Calculated properties

cubic BaFeO3, ISPIN = 1; BLYP; atomic volume 12.5 Å³ per atom; vs experimental value: BaFeO3 (R3m): volume 13.08 Å³/atom (293 K, diffraction)
Zn3S2Te (space group P3m1); WC; atomic volume 22.0 Å³ per atom
Na2PbPBr (space group Cmmm); LDA; formation energy -0.60 eV/atom
Au2KLiS2 (space group Amm2, no. 38); PBE+D3(BJ); atomic volume 23.5 Å³ per atom
MoO9W2 (space group P-3m1, no. 164), +1.5% biaxial (0001) strain at constant perpendicular cell length; PBEsol; energy relative to the unstrained structure 9.194 meV per atom; direction-averaged in-plane stress σ_ip (positive for tension) 7.275 GPa
Ge3N8Si2Sn (space group Pm, no. 6), (001) biaxial strain, ε = +0.8%; CHGNet 0.3.0 (machine-learned potential); energy relative to the unstrained structure 1.090 meV per atom; direction-averaged in-plane stress σ_ip (positive for tension) 1.648 GPa
As3BaCo9P2 (space group P63/mmc, no. 194); PBE; largest single-site spin moment (m_max) 0.000 μB
alpha-Sn (space group Fd-3m, no. 227); PBE; Poisson's ratio from the Hill-averaged bulk and shear moduli 0.266; Vickers hardness predicted by an empirical model 2.994 GPa; longitudinal sound velocity v_l (polycrystalline) 3.407 km/s; polycrystalline transverse sound velocity 1.924 km/s; elastic-constant Debye temperature T_D 191.6 K; vs experimental value: Debye temperature 210 K (gray); Sn (I41/amd): transverse speed of sound 1594 m/s (293 K); Sn (bct, I41/amd): Vickers hardness 5 kgf/mm², or 0.049 GPa (annealed); Sn (beta (white tin), I41/amd): Poisson's ratio 0.33; Sn (white, I41/amd): longitudinal speed of sound 3.3 km/s (298 K)
WMo3O12 (space group Pm), +1.5% biaxial strain in the (001) plane; rev-vdW-DF2; computed minimum direct energy gap 2.454 eV
C2CdHgO6 (space group R-3, no. 148), lattice parameters set to HgZnC2O6 values; PBE; mean nearest-neighbour (NN) spacing 1.487 Å; mean Cd-site bond distance (CN = 6) 2.239 Å
calcite-type ScBO3 (space group R-3c), +3.6% shear strain between [0001] and [1-100]; revPBE; computed minimum direct energy gap 4.106 eV
Mg2ScTa (space group Pmm2, no. 25), (001) biaxial strain, ε = +0.8%; PBEsol; mean density of states in a window of roughly ±0.2 eV centred on E_F 0.936 states/eV per atom; energy relative to the unstrained structure 0.528 meV per atom; direction-averaged in-plane stress σ_ip (positive for tension) 0.799 GPa
wurtzite GaP, +1.5% biaxial (0001) strain at constant perpendicular cell length; PBEsol; computed minimum direct energy gap 1.078 eV; vs experimental value: GaP (P63mc): band gap 2.19 eV (nanostructure, film, 10 K, photoluminescence excitation)
LiPd (space group R-3m, no. 166); r2SCAN; mean density of states in a window of roughly ±0.2 eV centred on E_F 0.301 states/eV per atom; average band velocity magnitude at E_F 7.853 10⁵ m/s
L10 GaMn (space group P4/mmm, no. 123); PBEsol (remark: not the ground state); mean density of states in a window of roughly ±0.4 eV centred on E_F 1.373 states/eV per atom; largest single-site spin moment (m_max) 2.170 μB
AlCoMnNb (space group F-43m, no. 216); PBE; Voigt–Reuss–Hill shear modulus 112.3 GPa; Young's modulus E in the Hill approximation 284.7 GPa; elastic stiffness c11 352.8 GPa; elastic stiffness c12 129.0 GPa; elastic stiffness c44 112.6 GPa; Poisson's ratio from the Hill-averaged bulk and shear moduli 0.267
ordered In0.5Al0.5Sb (space group Cm, no. 8); WC; formation energy 0.00 eV/atom
Mg4PbSiO8 (space group F-43m); PBEsol; atomic volume 10.8 Å³ per atom
monoclinic AlNbO4, +1.8% shear deformation between [001] and [010]; PBEsol (remark: doubtful); average electron effective mass 1.29 m₀
ordered As2Se1.5S1.5, 2D sheet; PBEsol (remark: doubtful: it relaxed to a cell whose proportions differ from the given one's by over 8%); hole conductivity effective mass (directional harmonic mean) 0.521 m₀
CdSeTeZn (space group P3m1, no. 156), [11-20] axis strained uniaxially by +0.8%; PBEsol (remark: without LO-TO splitting); highest optical phonon frequency at Γ 184 cm^-1
anatase O2Ti, (110) biaxial strain, ε = -3%; PBEsol; strain along the (110) plane normal 3.284 %
ordered W0.5Mo0.5Te2 (space group P-6m2, no. 187), (0001) biaxial strain, ε = -3%; rev-vdW-DF2; energy relative to the unstrained structure 23.71 meV per atom; direction-averaged in-plane stress σ_ip (positive for tension) -5.056 GPa
α-O3W (space group P4/nmm, no. 129), (001) biaxial strain, ε = -0.8%; LDA; lowest optical phonon frequency at Γ (imaginary shown as negative) -116.3 cm^-1